With HSE06, we obtain for tetragonal SmSbTe in P4/nmm (+0.75% shear strain between [110] and [001]) (remark: doubtful: the run may have ended in a false, metastable or unconverged electronic or spin state) a largest on-site spin moment of 5.036 μ_B. Calculations on rhombohedral zinc nickel oxide (ZnNi3O4) in R-3m (+2% biaxial strain in the (0001) plane) with mBJ yield a largest on-site spin moment of 1.731 μ_B. With r2SCAN, we obtain for monoclinic rubidium thallium vanadium oxide (RbTlV2O6) in Pm a largest on-site spin moment of 0.000 μ_B. Calculations on Ba2LiOsO6 in Fm-3m with PW91 (remark: doubtful: the smearing may have much effect on the result) yield a largest on-site spin moment of 0.001 μ_B. With PBE+U, we obtain for hexagonal Mg-Gd-Co compound Mg3Gd8Co in P6_3mc a largest on-site spin moment of 7.150 μ_B. Calculations on tetragonal yttrium titanium aluminum oxide (YTiAl2O6) in I-42m with PBE yield a largest on-site spin moment of 0.783 μ_B. With PBE, we obtain for CdMnS2 in R3m (remark: not the ground state) a largest on-site spin moment of 4.327 μ_B. Calculations on hexagonal cesium nickel chloride (CsNiCl3) in P6_3/mmc (-1.2% uniaxial strain along [0001]) with PBEsol+U yield a largest on-site spin moment of 1.696 μ_B, a strain energy per atom of 0.819 meV atom⁻¹ and a tension-positive uniaxial stress of -0.705 GPa. In the lab, unstrained CsNiCl3 (P63/mmc) shows an ordered moment of 0.9 μB (for Ni, neutron diffraction). With PBE, we obtain for rhombohedral CoNi2SO6 in R3 a largest on-site spin moment of 2.472 μ_B. Calculations on hexagonal europium indium arsenide (EuIn2As2) in P6_3/mmc with PBE+D3(BJ)+U yield a largest on-site spin moment of 6.730 μ_B. With r2SCAN, we obtain for double perovskite Sr2NiTeO6 in C2/m (on the lattice of Sr2ZnTeO6) a largest on-site spin moment of 1.689 μ_B. Calculations on trigonal lithium manganese nitride (Li2MnN2) in P-3m1 with PBEsol yield a largest on-site spin moment of 2.490 μ_B. Calculations on SrMnTaO5 in C2/c with PBE+U yield a largest on-site spin moment of 3.770 μ_B. Calculations on tetragonal barium hafnium manganese oxide (Ba2HfMnO6) in P4/mmm (on the lattice of Ba2TiMnO6) with PBE yield a largest on-site spin moment of 2.673 μ_B. With r2SCAN, we obtain for trigonal cobalt vanadium oxide (Co4V2O9) in P-3c1 a largest on-site spin moment of 2.650 μ_B. With PBE+U, we obtain for monoclinic CuVGe2O6 in C2/c a largest on-site spin moment of 2.020 μ_B. With HSEsol, we obtain for a sheet of copper(II) chloride (CuCl2) (+0.5% biaxial strain in its plane) a largest on-site spin moment of 0.603 μ_B. With PBE, we obtain for tetragonal Nb-V-Ga-Sn compound NbV4GaSn2 in I4/mcm a largest on-site spin moment of 0.000 μ_B. With r2SCAN, we obtain for cubic iron mononitride (FeN) in Fm-3m (remark: not the ground state; doubtful) a largest on-site spin moment of 3.076 μ_B. Calculations on ZrCuSiAs-type LaMnAsO in P4/nmm (at 4 GPa) with LDA yield a largest on-site spin moment of 3.840 μ_B. In experiments on LaMnAsO (tetragonal, P4/nmm) at ambient pressure, the ordered moment is 3.34 μB (powder, for Mn, 2 K, neutron diffraction). Calculations on cubic Zr-Ta-Cr compound Zr3TaCr2 in Fd-3m with PBE yield a largest on-site spin moment of 0.000 μ_B. With PBEsol, we obtain for trigonal CdFe2SiO6 in P-3m1 (remark: doubtful) a largest on-site spin moment of 2.828 μ_B. Calculations on rhombohedral strontium manganese iridium oxide (Sr7MnIr2O12) in R32 with r2SCAN yield a largest on-site spin moment of 4.470 μ_B. Calculations on trigonal cobalt zinc oxide (CoZnO2) in P3m1 (spins alternating (10-10) planes) with PBEsol yield a largest on-site spin moment of 2.279 μ_B and a ΔE vs. the FM-initialized calculation of -70.81 meV per Co atom.